DFT results

BaPbRu2O6 (I-42m) by DFT-HSE06 -> calculated band gap 0.00 eV
O2PbTeTi (P4/mmm) by DFT-PBE -> average volume per atom 18.9 Å^3/atom
Cs2F6TlW (Fm-3m) by DFT-PBEsol -> ρ 6.208 g/cm^3, mean NN distance 2.352 Å, cell parameter a 9.366 Å, avg. NN distance at the Cs site (12 neighbors) 3.326 Å
Fe24HfTi4 (I-43m) by DFT-PBE -> ΔHf -0.10 eV/atom
Cl3PSc2 (P4/mmm) by DFT-PBE -> average volume per atom 22.9 Å^3/atom
IMnSbSe2 (C2/m), +4.5% biaxial strain in the (001) plane, other dimensions held by MACE-MPA-0 (machine-learned potential) -> ΔE vs. the undeformed cell 22.23 meV per atom, average in-plane normal stress (+ tensile, − compressive) 2.464 GPa
PdPtSi (F-43m), -3% uniaxial strain along [001] by DFT-r2SCAN (remark: without LO-TO splitting) -> maximum zone-center phonon frequency (no LO-TO splitting) 331 cm-1
iron(III) tantalate (FeTaO4) (Cmm2) by PET-OMat-S (machine-learned potential) (remark: not the ground state) -> E − E(P21/c) -11.02 meV per atom
B2Ga3N5 (I-4m2), +1.5% shear strain between [001] and [110] by PBE0 -> calculated direct gap Eg,dir 5.047 eV
Ag2AlInO4 (P1) by SevenNet-l3i5 (machine-learned potential) -> Voigt–Reuss–Hill shear modulus 38.94 GPa, aggregate Young's modulus Y (VRH) 105.9 GPa, maximum zone-centre vibrational frequency of the computational cell 628.6 cm-1, total-energy difference E − E(ordered C2/m) -5.868 meV per atom
PbCdF4 (P4/mmm) by SevenNet-l3i5 (machine-learned potential) -> ΔHf -2.32 eV/atom
cubic perovskite lead metagermanate by SevenNet-0+D3(BJ) (machine-learned potential) -> average volume per atom 11.6 Å^3/atom [expt.: PbGeO3 (R-3): volume 17.08 Å³/atom (293 K, diffraction)]
Cu2GaInO4 (P-3m1) by DFT-PBEsol -> ΔHf -1.24 eV/atom
thortveitite-type yttrium disilicate, +0.75% biaxial strain in the (100) plane by DFT-PBEsol -> cell parameter a 6.819 Å, lattice constant b 9.033 Å, lattice constant c 4.776 Å, ρ 3.996 g/cm^3, mean NN distance 1.749 Å, shortest O nearest-neighbour distance 1.636 Å [expt.: Y2Si2O7 (C2/m): a = 6.9, b = 8.98, c = 4.72 Å (on the paper's own axes); unstrained Y2Si2O7 (β, C2/m): density 4.02 g/cm³ (theoretical (X-ray) density)]
BrClN2Th2 (P2_1/m), +1.5% biaxial strain in the (001) plane by DFT-r2SCAN -> cell parameter a 7.466 Å, lattice constant b 4.156 Å, lattice constant c 8.122 Å, ρ 8.005 g/cm^3, mean NN distance 2.644 Å, shortest Br nearest-neighbour distance 3.323 Å
C2N5Ti5V2 (R3m), +3% biaxial strain in the (0001) plane, other dimensions held by DFT-PBE -> mean NN distance 2.144 Å, shortest N nearest-neighbour distance 2.126 Å, maximum distance from N to its first-shell neighbors 2.206 Å